| Crystal | Space group | Case | Functional | Largest spin moment on one atom [μB] | experimental value |
|---|---|---|---|---|---|
| iron trigallide (FeGa3) | No. 136 | (001) surface, slab thickness = 16.2 Å | SCAN | 1.930 | - |
| MnPtS4 | - | sheet | DFT-PBE | 2.970 | - |
| antiperovskite Mn3GaC | Pm-3m | - | AM05 | 1.417 | ordered moment 1.8 μB (cubic perovskite type, for Mn, 4.2 K, antiferromagnetic state, neutron diffraction) |
| TiCrCl6 | No. 146 | sheet, layer number N = 1 | DFT (LDA) | 2.857 | - |
| CrSBr | Pmmn | sheet, 2 layers | DFT (LDA) | 2.712 | - |
| ScInAl2O6 | No. 146 | Cd_Al center (site 1 of 2), 1-in-8 replacement | DFT-PBEsol | 0.089 | - |
| Gd2O3 | R-3c | - | DFT-PBEsol | 6.778 | - |
| Cs4MnCoS4 | No. 23 | - | PBEsol+U | 4.290 | - |
| Li2VAlO4 | No. 59 | - | DFT-PBEsol | 1.384 | - |
| TiVO4 | Pmn21 | (100) surface, 5.6 Å film | DFT-PBEsol | 0.647 | - |
| Ni3TeO6 | R3 | - | mBJ | 1.787 | ordered moment 1.93 μB (for Ni, taken as equal on the three Ni sites, at 1.5 K, by neutron diffraction, on a powder) |
| Mg2AsI | No. 160 | neutral V_Mg center (4-fold site), 28-site supercell | HSEsol | 0.453 | - |